First-principles data

* 2H-SiC (P63mc), (10-10) surface, 5.3 Å film, hydrogen-capped: PBEsol ionization potential (IP) 5.05 eV
* Cs5AgSe2S (Cm): PBE crystal density 3.861 g/cc, nearest-neighbor distance averaged over all atoms 3.132 Å, a 9.679 Å, cell length b 16.15 Å, cell length c 5.296 Å, β angle of the conventional unit cell 90.21 degrees
* ScTaN2 (P63/mmc), C incorporated on the N sublattice, 1 in 16: r²SCAN a 3.075 Å, cell length c 10.61 Å, average nearest-neighbor distance at the 6-coordinate dopant site 2.208 Å, volumetric strain based on volume per atom 0.576 %
* ZrHfO4 (Pmmn), (010) surface, 5.3 Å film: LDA surface energy γ 2.06 J/m²
* Ta2NbC3 (P-3m1): PBE (remark: doubtful: it includes the strain energy of another functional's geometry) formation energy -0.67 eV/atom
* ordered TaAs0.5P0.5 (Imm2): MACE-MPA-0 (machine-learned potential) incompressibility 202 GPa
* 3R-calcium disilicide (R-3m), under -1.2% of biaxial strain in the (0001) plane: r²SCAN (remark: doubtful) average DOS within approximately ±0.4 eV of the Fermi level 0.169 states/eV per atom
* ordered In0.75Ga0.25Te0.5Se0.5 (P3m1), neutral Se vacancy (next to 3 In), 32-atom cell: HSE06@PBE calculated widest gap in the density of states around E_F 0.467 eV, calculated HOMO-LUMO gap 0.467 eV
* (11-20) ZrNbN2 surface (P-6m2), 6.1 Å film: AM05 electron work function 3.22 eV
* (110) tetragonal calcium dicarbide surface, 10.8 Å film: PBEsol E_vac − E_CBM 3.73 eV
* L11 PtPd (R-3m): PET-OMAD-S (machine-learned potential) V/N 14.7 Å3/atom
* PbGeS3 (P21/c): LDA calculated E_g 1.58 eV [lab value: band gap = 2.4 eV (monoclinic)]
* BaCdSnH2 (P3m1), neutral Sn vacancy, 40-atom cell, from the pure elements: PBE+D3 (remark: doubtful: it includes the strain energy of another functional's geometry) E_form 2.13 eV
* zinc-blende ZnS (F-43m), (110) surface, 3.8 Å film: PBE0@PBE calculated smallest direct gap 4.755 eV [lab value: bulk ZnS (zinc blende, F-43m): band gap = 3.68 eV (direct, bulk)]
* Th3Co3Sn2Pb (Amm2): PET-OMat-S (machine-learned potential) shear modulus (VRH average) 45.36 GPa, VRH Young's modulus 118.9 GPa, maximum zone-centre vibrational frequency of the computational cell 205.2 cm^-1, alloy formation enthalpy from the P-62m parent compounds ThCoSn and ThCoPb -3.104 meV atom⁻¹, Voigt-Reuss-Hill Poisson ratio ν_VRH 0.310, aggregate compressional wave velocity V_P 3.830 km/s
* 3R-moly disulfide, 2D slab, 1 layer: HSE06@PBE (remark: doubtful: the step to a band edge, which was taken from another method's bands, may not hold here) ionization potential (IP) 6.11 eV [lab value: MoS2 (2H monolayer, P63/mmc): ionisation energy = 6.02 eV (monolayer, UPS)]
* MgCu2-type CaAl2, neutral Al vacancy, 24-atom cell, Al-rich: LDA E_form 1.51 eV
* As2SSe2 (Cm), sheet, 2 layers: PBE+D3(BJ) (remark: doubtful) E_vac − E_CBM 4.26 eV
* (100) ordered K0.8Na0.2Cl surface (C2/m), 12.8 Å film: PBE nearest-neighbor distance averaged over all atoms 2.968 Å, slab thickness d between the centres of the outermost atoms 12.41 Å, min. internuclear distance 2.867 Å
* 3R-copper indium oxide, Sn incorporated on the In sublattice, 1 in 7: r2SCAN+rVV10 substitution energy 1.01 eV
* SiGe (C2/m), (001) surface, 20.1 Å film, hydrogen-capped: r²SCAN ionization potential (IP) 4.75 eV
* Lu2HgCd (I4/mmm): SCAN average DOS within approximately ±0.4 eV of the Fermi level 0.547 states/eV per atom
* NbMoS4 (P-3m1): PBE+D3(BJ) (remark: doubtful) average DOS within approximately ±0.4 eV of the Fermi level 0.351 states/eV per atom
* TiS2 (titanium disulphide) (I-42d): PBEsol formation energy -1.05 eV/atom [lab value: TiS2 (A (low-temperature solid), P-3m1): formation enthalpy = -407.1 kJ/mol, or -1.4064 eV/atom (298 K)]
* PbO, Al substituting for Pb in a sheet, 25% Al: PBEsol calculated widest gap in the density of states around E_F 2.106 eV, calculated HOMO-LUMO gap 0.542 eV
* CsLuS2 (R-3m), (11-20) surface, 6.0 Å film: PBEsol E_vac − E_CBM 1.82 eV
* RuNiGeSi (P21): SevenNet-l3i5 (machine-learned potential) formation energy -0.45 eV/atom
* Pb3Si3N8 (C2), S incorporated on the N sublattice (site 1 of 4), 12.5% S: r²SCAN a 9.958 Å, cell length b 7.649 Å, cell length c 6.965 Å, average nearest-neighbor distance at the 2-coordinate dopant site 2.256 Å, volumetric strain based on volume per atom 11.03 %
* Ti2SiGe (P-6m2): optB88-vdW (remark: doubtful: it includes the strain energy of another functional's geometry) formation energy -0.38 eV/atom
* ReTe2 (Pa-3), (001) surface, 9.8 Å film: PBE average DOS within approximately ±0.2 eV of the Fermi level 0.560 states/eV per atom
* (001) B1 calcium monotelluride surface, 12.6 Å film: WC ionization potential (IP) 4.58 eV
* (0001) trigonal tellurium surface, 4.0 Å film: PET-OMat-S (machine-learned potential) surface energy γ 0.31 J/m²